First-principles data

La4Ge3 in I-43d
functional: r²SCAN+rVV10
equilibrium crystal shape (ECS) elongation: 1
flatness of the equilibrium crystal shape: 1
weighted surface energy of the Wulff shape: 1.15 J/m2
5 nm particle formation energy: -0.723 eV atom⁻¹
Wulff shape sphericity Ψ: 0.98
area fraction of {100} facets in the Wulff shape: 6.1 %

RuMg₂Dy in Pnma
functional: r2SCAN meta-GGA
remark: 4f moments left out
net spin moment: 0.00 μB per atom

FeNiSi in Pnma, (112) surface
functional: r2SCAN meta-GGA
γ_surf: 2.00 J/m2

Ca4NF5 in Immm
functional: r²SCAN+rVV10
volume per atom: 14.7 Å3/atom

Ti2Cu in I4/mmm
functional: r²SCAN+rVV10
modulus of rigidity (G): 62 GPa
Young's modulus: 161 GPa

AuBe in P213
functional: r2SCAN meta-GGA
volume per atom: 12.9 Å3/atom
experiment: volume 12.71 Å³/atom (diffraction)

tetragonal MgF₂, spin polarisation off
functional: r2SCAN meta-GGA
volume per atom: 10.8 Å3/atom
experiment: MgF2 (P42/mnm): volume 10.87 Å³/atom (diffraction)

Ag2InAlTe4 in I-4
functional: r²SCAN+rVV10
density ρ: 5.66 g cm⁻³
energy relative to competing phases: 0 meV/atom
cohesive energy: 3.20 eV atom⁻¹